DFT results

| Formula | Space group | System | measured | Theory | Remark | Average volume per atom [Å3/atom] |
|---|---|---|---|---|---|---|
| Nb2PtSi2 | Immm | - | - | MACE-MPA-0 (machine-learned potential) | - | 15.2 |
| CaZn2In | P4/mmm | - | - | MS2 | - | 21.0 |
| CsTlCu2BrCl3 | P1 | - | - | HSE06 | doubtful: it relaxed to a cell whose proportions differ from the given one's by over 8% | 34.4 |
| Ca4Cu4SbAs3 | I4mm | - | - | r²SCAN+D4 | - | 20.1 |
| Sn2Ti | Fddd | - | - | r²SCAN+SOC | - | 20.9 |
| NiSbZr | P6_3mc | - | - | r²SCAN | - | 18.4 |
| Ba2C4CaCdO12 | Pm | - | - | SevenNet-l3i5+D3(BJ) (machine-learned potential) | - | 13.4 |
| C15 ZrCr2 | Fd-3m | - | volume 15.65 Å³/atom (diffraction) | rVV10 | - | 15.3 |
| cubic MnZrF6 | Fm-3m | - | - | TPSS | - | 17.7 |
| CuF6Sn | P-1 | uniaxial strain ε = -1.5% along [010] | unstrained CuF6Sn (P-1): volume 13.44 Å³/atom (diffraction) | r²SCAN+rVV10 | - | 12.4 |
| ordered In0.25Al0.25Ga0.5P | Amm2 | - | - | LDA | - | 21.2 |
| CaMg3Se4 | Cm | at 3 GPa | - | HSE06 | - | 24.9 |